{"compound": "MgSiN2", "space_group": "P3m1", "system": "on the lattice of MgGeN2", "method": "PBEsol", "lowest optical phonon frequency at Γ (imaginary shown as negative) [cm-1]": 213.2}
{"compound": "trigonal LaSn2Ge2 (lanthanum tin germanide)", "space_group": "P-3m1", "method": "PET-OMat-S (machine-learned potential)", "atomic volume [Å³/atom]": 27}
{"compound": "orthorhombic K3RbSeTe4", "space_group": "Ima2", "method": "PBE0", "computed band gap [eV]": 1.8}
{"compound": "monoclinic ordered Hf0.5Zr0.5I2Cl2", "space_group": "P2", "method": "PBE+D3(BJ)", "remark": "doubtful", "hole eff. mass (directional harmonic avg.) [m_e]": 1.137}
{"compound": "hexagonal GaP (gallium phosphide)", "space_group": "P-6m2", "method": "PBE", "electronic DOS in a window of about ±0.2 eV centered on the Fermi energy [states/eV per atom]": 0.379, "Fermi velocity averaged over the Fermi surface [10⁵ m/s]": 10.69}
{"compound": "monoclinic ordered PbI0.25Br1.75", "space_group": "Cm", "method": "r2SCAN", "remark": "doubtful", "electron band mass [m_e]": 0.44}
{"compound": "monoclinic ZrNb2MoN4 (zirconium niobium molybdenum nitride)", "space_group": "P2/m", "system": "uniaxial [010] strain of +1.6%", "method": "PBEsol", "lattice constant a [Å]": 5.028, "unit-cell edge length b [Å]": 2.976, "c [Å]": 5.783, "volumetric mass density [g/cm3]": 8.232, "⟨dNN⟩ [Å]": 2.202, "shortest bond length from N to its first coordination sphere [Å]": 2.173}
{"compound": "orthorhombic Cu2SeBr2", "space_group": "Pmmm", "method": "r2SCAN+rVV10", "electronic DOS in a window of about ±0.2 eV centered on the Fermi energy [states/eV per atom]": 0.780}
{"compound": "monoclinic Mn-Fe-Co compound MnFeCo2", "space_group": "P2/m", "method": "PBE", "heat of formation [eV/atom]": 0.1}
{"compound": "PtGe4STe4", "space_group": "Cm", "method": "rVV10", "volumetric mass density [g/cm3]": 6.371, "⟨dNN⟩ [Å]": 2.708, "lattice constant a [Å]": 7.978, "unit-cell edge length b [Å]": 4.064, "c [Å]": 16.83, "β (conventional cell) [°]": 100.9}
{"compound": "trigonal SnO2 (tin oxide)", "space_group": "P3221", "method": "PET-MAD-S 1.6 (machine-learned potential)", "atomic volume [Å³/atom]": 17, "expt.": "SnO2 (P42/mnm): volume = 11.92 Å³/atom (diffraction)"}
{"compound": "delta-WN", "space_group": "P-6m2", "system": "-0.5% uniaxial strain along [1-100]", "method": "PET-OMat-S (machine-learned potential)", "lowest optical phonon frequency at Γ (imaginary shown as negative) [cm-1]": 326.0}
{"compound": "K2PtSeS", "space_group": "Pmmm", "system": "-0.8% biaxial strain in the (001) plane", "method": "LDA", "atomic volume [Å³/atom]": 24}
{"compound": "B1 CaSe", "method": "PBE", "electron band mass [m_e]": 0.41}
{"compound": "C14 Laves phase TiFe2", "space_group": "P63/mmc", "system": "(0001) in-plane biaxial strain of -1.6%", "method": "LDA", "atomic volume [Å³/atom]": 11, "expt.": "unstrained TiFe2 (P63/mmc): volume = 12.89 Å³/atom (diffraction)"}
{"compound": "monoclinic RuPdGe2 (ruthenium palladium germanide)", "space_group": "P21", "system": "(001) in-plane biaxial strain of +2.4%", "method": "MACE-MPA-0 (machine-learned potential)", "strain energy [meV per atom]": 8.799, "average in-plane stress (tensile positive) [GPa]": 3.778}